Calculated properties

Within r2SCAN, Na3ZnO(PO4) (P21) is found to have a cell volume per atom of 13 Å^3/atom.
Within r2SCAN, barium monoferrite (BaFe2S4) (I4/m) is found to have a maximum local magnetic moment of 3.16 Bohr magnetons and a magnetization of 0.00 T.
Within HSEsol, K2Li2TiSe4 (I-42m) is found to have a computed minimum direct band gap of 3.44 eV, a density of 2.64 g cm⁻³ and a formation energy with respect to competing phases of 30 meV atom⁻¹.
Within PBE, TmNi4In (F-43m) is found to have an incompressibility of 138 GPa.
Within r2SCAN, Ta2Nb2BeB3 (Pmm2) is found to have a formation enthalpy of -0.7 eV atom⁻¹.
Li2CuP (P63/mmc) was studied in r2SCAN, where its formation enthalpy equals -0.6 eV atom⁻¹.
Within HSE06, FeSc4Al3O12 (P-6m2) is found to have a cell volume per atom of 11 Å^3/atom.
Within r2SCAN, KAgC2 (P4/mmm) is found to have a formation enthalpy of 0.3 eV atom⁻¹.
Within PBEsol+U+V, cesium silver iron chloride (Cs2AgFeCl6) (Fm-3m) (element: Fe) is found to have an average linear-response Hubbard U of 5.53 eV and an average metal–ligand intersite Hubbard V from linear response of 0.38 eV.
Within r2SCAN+U, Mn3V2SbO12 (Cc) is found to have a formation enthalpy of -2.0 eV atom⁻¹.
Within r2SCAN, CeCo3P2 (Pmm2) is found to have a formation enthalpy of -0.8 eV atom⁻¹.
titanium diphosphide (TiP2) (Pnma) was studied in r2SCAN, where its modulus of rigidity (G) equals 96 GPa and its modulus of elasticity equals 233 GPa.
U2Pt5In4 (P-3m1) was studied in r2SCAN, where its net magnetic moment μ equals 0.0 μ_B/atom.
(NH4)2NaFeF6 (Fm-3m) was studied in a test of r2SCAN's magnetic order (no splitting calculated), where its mean altermagnetic spin-splitting energy calculated with the HSE06 hybrid functional equals 0.000 eV.
silver tantalate (AgTaO3) (Pnma) was studied in HSE06, where its cell volume per atom equals 12 Å^3/atom. Experiment gives AgTaO3 (R3c) a volume of 12.10 Å³/atom (diffraction).
Fe2CrVO6 (R3) was studied in r2SCAN, where its density equals 5.20 g cm⁻³, its formation energy with respect to competing phases equals 20 meV atom⁻¹ and its E_coh per atom equals 5.56 eV atom⁻¹.